L10 NiCu / MACE-MPA-0 (machine-learned potential) / lowest Γ-point phonon frequency excluding acoustic modes (imaginary reported as negative) 177.4 cm-1
NbCu2Ir in P4/mmm / GGA-PBEsol / Debye temperature ΘD from the average sound velocity 288.5 K
Ge2SiC in #115, biaxially strained by +3% in the (001) plane / DFT-LDA / computed band gap Eg 0.0 eV
delta′-NbN in P63/mmc, +2% biaxial strain in the (0001) plane, other dimensions held / GGA-PBE / lowest Γ-point phonon frequency excluding acoustic modes (imaginary reported as negative) 146.8 cm-1
hexagonal InN, under an applied pressure of 3 GPa / PET-OMAD-S (machine-learned potential) / C44 42.84 GPa / Poisson's ratio (Voigt–Reuss–Hill average) 0.351 / longitudinal wave velocity of the polycrystalline aggregate 5.466 km s⁻¹ / transverse sound velocity vt of the polycrystalline aggregate 2.618 km s⁻¹ / Debye temperature ΘD from the average sound velocity 353.9 K [lab value: InN (P63mc): C44 55 GPa (film, grazing-incidence inelastic x-ray scattering); InN (P63mc) at ambient pressure: Debye temperature 660 K (calorimetric, fit over narrow temperature range, heat capacity Debye fit)]
zincblende GaP in #216, biaxially strained by -1% in the (111) plane / PBEsol on HSE06 bands+SOC / direction-averaged μe at 300 K 250.4 cm² V⁻¹ s⁻¹ / electron mobility μn (avg. in strained plane, T = 300 K) 220.1 cm² V⁻¹ s⁻¹ / μe,⊥(300 K) along the strain-plane normal 311.0 cm² V⁻¹ s⁻¹ / directionally averaged hole mobility at 300 K 316.2 cm² V⁻¹ s⁻¹ / mean μp within the strained plane at T = 300 K 405.2 cm² V⁻¹ s⁻¹ / hole drift mobility perpendicular to the plane of strain (T = 300 K) 138.4 cm² V⁻¹ s⁻¹ [lab value: unstrained GaP (F-43m): electron mobility 150 cm²/(V s) (298 K), hole mobility 135 cm²/(V s) (295 K, Hall mobility)]
ordered Sc0.5In0.5N in #123, (1,1) superlattice / DFT-LDA (remark: doubtful) / effective mass of electrons 0.31 m_0
ordered LiI0.25Cl0.75 in #221 / GGA-PBEsol / ρ_calc 2.845 g/cm^3 / average nearest-neighbor distance 2.670 Å / a-axis length 5.341 Å / Cl–neighbour distance averaged over the 6 closest atoms 2.670 Å / I–neighbour distance averaged over the 6 closest atoms 2.670 Å
BeZnS2 in #156, uniaxial strain ε = -1% along [0001] / GGA-PBEsol / a-axis length 3.602 Å / c lattice constant 5.895 Å / ρ_calc 3.472 g/cm^3 / average nearest-neighbor distance 2.149 Å / minimum first-shell distance around Zn 2.266 Å / longest center-to-vertex distance in the Zn coordination polyhedron 2.290 Å
Lu in #194, under an applied pressure of 2 GPa / r2SCAN meta-GGA / c-axis resistivity scaling figure of merit (ρ0λ) 5.860 10⁻¹⁶ Ω m²
BaB6 in Pm-3m / GGA-PBEsol / bulk elastic modulus 152 GPa
wurtzite BP, biaxially strained by +2.4% in the (11-20) plane / PBEsol on HSE06 bands+SOC (remark: doubtful) / direction-averaged μe at 300 K 2371 cm² V⁻¹ s⁻¹ / electron mobility μn (avg. in strained plane, T = 300 K) 2583 cm² V⁻¹ s⁻¹ / μe,⊥(300 K) along the strain-plane normal 1945 cm² V⁻¹ s⁻¹ / directionally averaged hole mobility at 300 K 3335 cm² V⁻¹ s⁻¹ / mean μp within the strained plane at T = 300 K 2068 cm² V⁻¹ s⁻¹ [lab value: unstrained BP (sphalerite, low-temperature, F-43m): hole mobility 70 cm²/(V s) (298 K); unstrained BP (zincblende, F-43m): electron mobility 40 cm²/(V s) (300 K, approximate)]